First-principles data

As measured, ScAlO3 (Pnma) has a volume of 9.30 Å³/atom (293 K, diffraction). PBE gives scandium orthoaluminate [I4/mcm] a volume of 9.6 Å³/atom.

LDA gives Co1 Cu1 [P6$_{3}$/mmc] (+1.5% biaxial strain in the (0001) plane, other dimensions held) a net moment of 0.81 μB/atom.